DFT results

| crystal | symmetry | system | method | remark | result | measured |
|---|---|---|---|---|---|---|
| Ba2Ru | Fm-3m | - | r²SCAN+rVV10 | - | V/N 33.3 Å3/atom | - |
| CaGeO3 perovskite | Pnma | - | r²SCAN | - | V/N 10.4 Å3/atom | volume 10.32 Å³/atom (diffraction) |
| δ-YH2 | Fm-3m | (111) facet | PBE | - | work function 2.92 eV | - |
| Y5AgSn2 | Cmcm | - | r²SCAN | - | ΔHf -0.62 eV per atom | - |
| InSe: monolayer InSe with 1 F and 2 O added, structure 5e0612 | - | - | PBEsol | - | net change in energy since the start 0.45 eV | - |
| SrSmAl4 | F-43m | - | r²SCAN | - | theoretical density 4.37 g/cm3; signed distance to the hull of all other phases (positive above) 34 meV/atom; density of states at the Fermi level 0.45 per eV per atom | - |
| brown phase BaNd2CuO5 | - | (211) facet | r²SCAN | may be polar | surface energy γ 1.27 J m⁻² | - |
| half-Heusler ThNiSn | - | - | r²SCAN | - | ΔHf -0.73 eV per atom | - |